First-principles data

compound	space group	case	method	remark	result	measured
PCl3	P6_3	1 GPa	HSE06+D3	-	lowest zone-centre optic mode frequency (negative when imaginary) 48.84 cm⁻¹	-
ordered Mg0.4Cd0.6Te	R3m	-3% biaxial (10-10) strain at constant perpendicular cell length	DFT (PBEsol)	-	strain energy 17.77 meV per atom; half-trace of the in-plane stress tensor (compression negative) -2.975 GPa	-
Na3SbS4	I-43m	-	MGGAC	-	calculated minimum direct band gap 3.101 eV	-
Ru3WSi4	R3	shear strain of +1.5% between the [11-20] and [1-100] directions	optB88-vdW	-	density of states within about 0.2 eV of the Fermi energy 0.581 states/eV per atom	-
CdCaSr	P4/nmm	-	hybrid DFT (HSE06)	-	calculated electronic band gap 0.00 eV	-
PbSrNa2I6	R3	-	DFT (r2SCAN)	without LO-TO splitting	highest optical phonon frequency at Γ 140 cm⁻¹	-
TaTiGe2	Pmmm	-	DFT (PBEsol)	-	density of states within about 0.2 eV of the Fermi energy 0.706 states/eV per atom; mean magnitude of the group velocity on the Fermi surface 3.948 10⁵ m/s	-
ZrMgF6	Fm-3m	-	DFT (PBEsol)	-	average volume per atom 15.9 Å³/atom	-
Co3In2Ge	Cmmm	-	DFT (PBEsol)	-	formation enthalpy 0.00 eV atom⁻¹	-
Zn2Mg2S3Se	P3m1	uniaxial strain ε = +1% along [11-20]	r2SCAN+D4	-	calculated minimum direct band gap 2.415 eV	-
ordered ScTe0.5Se1.5	P1	(010) plane strained biaxially by -4.5%	DFT-LDA	-	strain energy 27.32 meV per atom; half-trace of the in-plane stress tensor (compression negative) -4.244 GPa	-
La3MgN	Pm-3m	-	hybrid DFT (HSE06)	-	calculated electronic band gap 0.00 eV	-
Cu2Si	Fm-3m	lattice fixed to that of Cu2Ge	WC	-	lowest zone-centre optic mode frequency (negative when imaginary) 148.9 cm⁻¹	-
Sc2SbS	P-6m2	-	DFT (PBEsol)	without LO-TO splitting	highest optical phonon frequency at Γ 279 cm⁻¹	-
ZnCuScMg	F-43m	-	DFT (PBEsol)	-	lowest zone-centre optic mode frequency (negative when imaginary) 108.4 cm⁻¹; total EPC strength λ 0.330; electron mean free path at room temperature 8.412 nm	-
RbKPtC2	P3m1	-	DFT (r2SCAN)	-	average volume per atom 25.1 Å³/atom	-
H5NF2	Imm2	-	HSE06+D3	-	lowest zone-centre optic mode frequency (negative when imaginary) 98.03 cm⁻¹	-
MgBaS2O8	R-3	-	DFT (PBEsol)	-	lowest zone-centre optic mode frequency (negative when imaginary) 91.60 cm⁻¹; mean clamped-ion dielectric constant 2.805; long-wavelength index of refraction (isotropic average) 1.675; birefringence n∥ − n⊥ relative to the optic axis -0.034	-
W2N	P6_3/mmc	(0001) plane strained biaxially by +0.8%	OFR2	-	average volume per atom 12.2 Å³/atom	-
tau-AlMn	P4/mmm	(110) plane strained biaxially by -1.6%	hybrid DFT (HSE06)	-	net spin moment 1.82 Bohr magnetons per atom	-
Ni3Pd2CrP3	Amm2	-	hybrid DFT (HSE06)	-	density of states within about 0.4 eV of the Fermi energy 0.304 states/eV per atom; electron spin polarization in an energy window around EF -8.79 %; maximum local spin moment 3.030 μ_B; mixing enthalpy with respect to P-62m PdNiP and P-62m CrNiP 16.38 meV per atom	-
PtSi2	Fm-3m	-	DFT (PBEsol)	-	average volume per atom 16.0 Å³/atom	-
AlInS3	C2/m	-	MACE-MPA-0+D3(BJ) (machine-learned potential)	-	formation enthalpy -0.82 eV atom⁻¹	-
cinnabar CdTe	P3_121	-	B1WC	-	average volume per atom 30.1 Å³/atom	CdTe (F-43m): volume = 34.01 Å³/atom (diffraction)
AlMoW2	P4_2/mmc	-	DFT (r2SCAN)	-	ab-plane electron-phonon resistivity at room temperature 23.12 micro-ohm cm; ρph(300 K) along c 17.64 micro-ohm cm; total EPC strength λ 0.380; electron mean free path at room temperature 6.715 nm	-
GaZn2Sr	R-3m	-	hybrid DFT (HSE06)	-	calculated electronic band gap 0.00 eV	-
Co2YCaGe2	C2/m	-	optB86b-vdW	-	calculated electronic band gap 0.00 eV	-
Zn2CdMgTeS3	Cm	-	DFT (r2SCAN)	-	orientationally averaged effective hole mass (harmonic average) 0.419 m_e; maximum zone-centre phonon frequency ω_max of the modelled cell 328.0 cm⁻¹; mixing enthalpy with respect to P-42m MgCdZn2S4 and P-42m MgCdZn2Te4 44.51 meV per atom	-
Zn6CdS7	R3m	shear strain of +3.6% between the [11-20] and [0001] directions	hybrid DFT (HSE06)	-	lowest zone-centre optic mode frequency (negative when imaginary) 31.75 cm⁻¹	-
SnB2TiO6	R-3	-0.8% biaxial strain in the (11-20) plane	DFT (r2SCAN)	-	lattice parameter c 15.94 Å; theoretical density 4.288 g cm⁻³; average nearest-neighbor distance 1.543 Å; min. B–1NN distance 1.372 Å; maximum distance from B to its first-shell neighbors 1.373 Å; lattice strain perpendicular to the (11-20) planes 0.497 %	-
SnNiCoMn	F-43m	lattice fixed to that of MnCoNiAl	MS-PBEl	-	net spin moment 1.37 Bohr magnetons per atom	unstrained SnNiCoMn (F-43m): saturation moment per atom = 1.2 μB (5 K, magnetisation isotherm to 50 kOe)
Lu3LaO6	Pmn2_1	(100) plane strained biaxially by -1%	hybrid DFT (HSE06)	-	calculated minimum direct band gap 3.976 eV	-